## monoclinic ZrS2 in C2/m, No. 12
SCAN+rVV10 results
volume per atom: 23.1 Å^3/atom

## orthorhombic Ga2BrCl in Amm2, No. 38
DFT-LDA results
remark: doubtful: it relaxed to a cell whose proportions differ from the given one's by over 8%
volume per atom: 25.6 Å^3/atom

## trigonal YScAu2Ge2 in P3m1, No. 156
AM05 results
volume per atom: 19.4 Å^3/atom

## tetragonal KCdCl2Br in P4/mmm, No. 123
GAM results
volume per atom: 31.7 Å^3/atom

## monoclinic Cd2Zn2Se3Te in C2, No. 5
DFT-LDA results
volume per atom: 25.8 Å^3/atom

## CrMo3Ru2 in R-3m, +1.2% biaxial strain in the (11-20) plane
TM results
volume per atom: 14.8 Å^3/atom

## trigonal InGa5PSb5 in P3m1, No. 156
HSE results
volume per atom: 28.4 Å^3/atom

## tetragonal TaSi5Mo2Ru4 in I4/mmm, No. 139
r²SCAN results
volume per atom: 13.4 Å^3/atom

## CsKAuP in Ama2
BEEF-vdW results
volume per atom: 34.1 Å^3/atom

## tetragonal TiGe in P4/mmm, No. 123
GGA-PBEsol results
volume per atom: 15.3 Å^3/atom

## CsRbNaAlH6 in F-43m
LAK results
volume per atom: 15.2 Å^3/atom

## tetragonal ScGeS in P4/nmm, No. 129
r²SCAN results
volume per atom: 18.2 Å^3/atom

## Mg2Zn2SeTe3 in P-4m2
r²SCAN results
volume per atom: 29.5 Å^3/atom

## hexagonal ScNiSn in P6_3mc, No. 186
r²SCAN results
volume per atom: 18.2 Å^3/atom
lab value: ScNiSn (Pnma): volume = 18.03 Å³/atom (diffraction)

## CsKGe2F6 in Pm
HSE results
volume per atom: 21.9 Å^3/atom

## C49 HfSi2 in Cmcm, at 4 GPa
GGA-PBEsol results
volume per atom: 15.4 Å^3/atom
lab value: HfSi2 (Cmcm) at ambient pressure: volume = 16.23 Å³/atom (diffraction)

## Rb2TlInBr4 in P2/m
GGA-PBEsol results
volume per atom: 37.5 Å^3/atom

## orthorhombic La3In2 in Immm, No. 71
PET-OMAD-S (machine-learned potential) results
volume per atom: 30.2 Å^3/atom

## orthorhombic Fe6CoNi2Si3 in Imm2, No. 44
r²SCAN results
volume per atom: 11.0 Å^3/atom

## triclinic Sn3PbCl4I4 in P1, No. 1
DFT-LDA results
volume per atom: 32.0 Å^3/atom

## cubic CaInF6 in Fm-3m, No. 225
HSE results
volume per atom: 20.2 Å^3/atom

## monoclinic WP2, -1.5% (100) biaxial strain
PET-OMat-S (machine-learned potential) results
volume per atom: 14.6 Å^3/atom
lab value: unstrained WP2 (C2/m): volume = 14.60 Å³/atom (diffraction)

## CuHg2GaSe4 in I-42m
r²SCAN results
volume per atom: 25.5 Å^3/atom

## trigonal NiTiAl2 in P3m1, No. 156
rSCAN results
volume per atom: 14.4 Å^3/atom